Calculated properties

| Compound | Space group | Case | measured | Functional | Remark | Result |
|---|---|---|---|---|---|---|
| triclinic GdIn<sub>11</sub>Ge<sub>6</sub>Te<sub>35</sub>Se | P1, #1 | - | - | r²SCAN+rVV10 | - | D<sub>calc</sub> 5.47 g/cc; ΔE vs. competing phases 126 meV per atom; cohesive energy 2.96 eV atom⁻¹ |
| pyrite-type ZnO<sub>2</sub> | - | - | - | derived from a search for surface states (r²SCAN) | - | surface-to-bulk band gap ratio (semilocal DFT) 86 % |
| Ba3SnSi3Se | Cc | - | - | the study of doping limits (r²SCAN+rVV10, against HSE06's band edges) | - | p-type pinning level E<sub>pin</sub> − E<sub>VBM</sub> -0.07 eV; depth of the n-type pinning level below the bottom of the conduction band -0.50 eV |
| trirutile-type Al<sub>2</sub>TeO<sub>6</sub> | - | face: (0 0 1) | - | r²SCAN, with faces that a learned potential relaxed and DFT didn't | - | E<sub>form</sub> of a 5 nm particle from MLFF-relaxed slabs not re-relaxed in DFT -2.238 eV atom⁻¹ |
| trigonal Ga<sub>4</sub>Sb<sub>3</sub>Se<sub>4</sub> | P312, #149 | - | - | HSE | - | theoretical band gap 1.0 eV |
| Y17Zr2N21 | C2/m | - | - | r²SCAN | - | formation energy per atom -1.8 eV atom⁻¹ |
| BaCd2O3 | Immm | - | - | HSE | - | theoretical minimum vertical gap between the valence and conduction bands 2.26 eV; theoretical E<sub>g</sub> (with SOC) 1.56 eV |
| Sc6WN8 | Fm-3m | - | - | DFT-LDA | - | formation energy per atom -1.9 eV atom⁻¹ |
| monoclinic La<sub>6</sub>As<sub>2</sub>Te<sub>3</sub>Se | C2/m, #12 | - | - | r²SCAN+rVV10 | - | D<sub>calc</sub> 6.39 g/cc; ΔE vs. competing phases 2 meV per atom; cohesive energy 5.44 eV atom⁻¹; density of states at the Fermi level 0.42 per eV per atom |
| tetragonal LaPrHo<sub>2</sub>Sb<sub>2</sub>Se<sub>2</sub> | I4/mmm, #139 | - | - | GGA-PBEsol | - | formation energy per atom -1.5 eV atom⁻¹ |
| monoclinic Cu<sub>17</sub>S<sub>8</sub> | P2, #3 | - | - | r²SCAN+rVV10 | - | formation energy per atom -0.1 eV atom⁻¹ |
| monoclinic K<sub>2</sub>Cu<sub>2</sub>HfTe<sub>4</sub> | C2/m, #12 | - | - | r²SCAN | - | net magnetic moment μ 0.0 μ_B/atom |
| cubic TiNb<sub>15</sub>Co<sub>16</sub>Ge<sub>12</sub>Si<sub>4</sub> | I-43m, #217 | - | - | r²SCAN | - | shear modulus G 105 GPa; modulus of elasticity 267 GPa |
| orthorhombic As<sub>4</sub>O<sub>6</sub> | Cmcm, #63 | - | As4O6 (P21/c): bulk modulus 15.4 GPa (fitted together with its high-pressure forms, by compression) | r²SCAN+rVV10 | - | incompressibility 7 GPa |
| trigonal Sr<sub>3</sub>MgGe<sub>5</sub>O<sub>14</sub> | P321, #150 | - | - | HSE | - | theoretical minimum vertical gap between the valence and conduction bands 4.92 eV; theoretical E<sub>g</sub> (with SOC) 4.84 eV |
| monoclinic BiScO<sub>4</sub> | P2/c, #13 | (11-1) face | - | the study of adsorption in HSE06+D4 (starting from r²SCAN's structures) | - | H adsorption energy (HSE06+D4) -2.72 eV |
| triclinic HfTa<sub>5</sub>O<sub>8</sub>(PO<sub>4</sub>)<sub>2</sub>(P<sub>2</sub>O<sub>7</sub>)F<sub>3</sub> | P-1, #2 | - | - | HSE | - | theoretical minimum vertical gap between the valence and conduction bands 4.40 eV; theoretical E<sub>g</sub> (with SOC) 4.29 eV |
| monoclinic Sm<sub>2</sub>HfN<sub>3</sub> | C2/m, #12 | (131) face | - | r²SCAN | on (131), N next to Sm, H to N | NH<sub>3</sub> dissociated-state energy with the fragments next to each other (r2SCAN meta-GGA) -1.00 eV |
| tetragonal Sr<sub>2</sub>Nb<sub>6</sub>OF<sub>16</sub> | I4/m, #87 | - | - | r²SCAN | - | incompressibility 29 GPa |
| triclinic Zr<sub>24</sub>AsO<sub>47</sub> | P1, #1 | - | - | GGA-PBEsol | - | shear modulus G 89 GPa; modulus of elasticity 228 GPa |
| monoclinic MgZnBe<sub>2</sub>Te<sub>4</sub> | P2<sub>1</sub>, #4 | - | - | r²SCAN | - | formation energy per atom -0.6 eV atom⁻¹ |
| tetragonal AgMg<sub>2</sub>GaSe<sub>4</sub> | I-42m, #121 | - | - | r²SCAN+rVV10 | - | net magnetic moment μ 0.0 μ_B/atom |
| Na3HgRu4O12 | R3 | - | - | HSE | - | maximum local moment m<sub>max</sub> 1.55 μ_B; μ<sub>0M</sub> 0.05 T |
| TcMo8S15 | P3m1, No. 156 | - | - | r²SCAN+rVV10 | - | D<sub>calc</sub> 5.27 g/cc; ΔE vs. competing phases 115 meV per atom; cohesive energy 5.01 eV atom⁻¹ |